With HSE06 hybrid DFT, we obtain for CsAg2F7 (Pmc21) a calculated band gap of 2.30 eV. Calculations on Cs2NaLaP2 (P-4m2, No. 115) with HSE06 hybrid DFT yield a calculated band gap of 2.18 eV. With r2SCAN meta-GGA, we obtain for YCoGa4 (Pmma, No. 51) a density of 7.13 g/cm³, an energy above competing phases of 34 meV/atom, a cohesive energy of 3.83 eV/atom and a states at Fermi level of 0.26 per eV per atom. Measurements on Ba2LaBiO6 (phase not stated) find an optical gap of 1.77 eV (powder, diffuse reflectance). With r2SCAN meta-GGA, we obtain for Ba2LaBiO6 (Fm-3m, No. 225) a calculated band gap of 2.93 eV. Calculations on K3FeO4 (potassium ferrate(V)) (Pnma, No. 62) (double counting: following, kelvin: 600) with PBEsol+DMFT at 600 K, paramagnetic yield a paramagnet's gap by DMFT of 0.0 eV, a paramagnet's largest lasting local moment along one axis by DMFT of 2.7 μB and a largest instantaneous local moment along one axis by DMFT of 2.96 μB. Calculations on CsPdF3 (R-3m, No. 166) with HSE06 hybrid DFT yield a volume of 18.4 Å³/atom. Calculations on perovskite CaTcO3 with r2SCAN+rVV10 yield a density of 5.37 g/cm³ and a cohesive energy of 5.97 eV/atom. Experimentally, CaCuO2 (P4/mmm) has an ordered moment of 0.51 μB (for Cu). With DFT (PBEsol), we obtain for CaCuO2 (Cmcm, No. 63) a largest atomic moment of 0.23 μB, a magnetisation of 0.00 T and a lead of parallel spins over the best other order of -4 meV per magnetic atom. Experimentally, Cs2HgI4 (P21) has a volume of 50.80 Å³/atom (diffraction). Calculations on Cs2HgI4 (cesium tetraiodomercurate) (P2_1/m, No. 11) with r2SCAN+rVV10 yield a volume of 47.2 Å³/atom. With DFT (PBE), we obtain for Ag2FeNbO6 (R3, No. 146) a calculated least direct gap of 0.70 eV. With DFT (PBE), we obtain for Ti3Cu (Pm-3n, No. 223) a net moment of 0.00 μB/atom. With r2SCAN+U, we obtain for Li2Mn3F12 (R-3, No. 148) a volume of 10.8 Å³/atom. Calculations on MgPtGe (F-43m) with r2SCAN meta-GGA yield an energy of formation of -0.61 eV/atom. When SrAl2O4 (P21) is measured, the volume is 13.71 Å³/atom (diffraction) and the formation enthalpy is -2340.5 kJ/mol (298 K). Calculations on monoclinic strontium aluminate (compare: elements) with DFT-LDA yield a volume in LDA of 13.12 Å³ per atom and a formation energy in LDA of -3.368 eV per atom. With HSE06 hybrid DFT, we obtain for LiNi3O4 (Cmmm, No. 65) a calculated least direct gap of 2.13 eV and a density of 5.86 g/cm³. With PBEsol+DMFT at 600 K, paramagnetic, we obtain for Li7Mn4N8 (P3m1, No. 156) (double counting: following, kelvin: 600) a paramagnet's gap by DMFT of 0.0 eV, a paramagnet's largest lasting local moment along one axis by DMFT of 2.8 μB and a largest instantaneous local moment along one axis by DMFT of 3.13 μB. With DFT (PBE), we obtain for TaIrB (Pmma) a volume of 12.6 Å³/atom. Calculations on LuNiC (P4_2/mmc, No. 131) with r2SCAN meta-GGA yield a shear modulus of 71 GPa and a Young's modulus of 185 GPa. With r2SCAN meta-GGA, we obtain for TaWC2 (R-3m) a density of 15.05 g/cm³, an energy above competing phases of 230 meV/atom, a cohesive energy of 7.99 eV/atom and a states at Fermi level of 0.37 per eV per atom. With r2SCAN meta-GGA, we obtain for Gd3MgRu2 (P4/mmm, No. 123) a calculated band gap of 0.00 eV. With r2SCAN meta-GGA, we obtain for CaMgZnAs2 (P-3m1, No. 164) a volume of 22.0 Å³/atom. Calculations on TlAlF6 (P4_122, No. 91) with PBE0 yield a net moment of 0.00 μB/atom. Calculations on RbMnF6 (P-1) with r2SCAN+U yield an energy to give off F2 of 0.00 eV per molecule and a mass that the first step gives off as F2 of 7.5 %. Calculations on CuCr2O4(SO4)2 (P-1) with HSE06 hybrid DFT yield a band gap by HSE06 of 1.33 eV.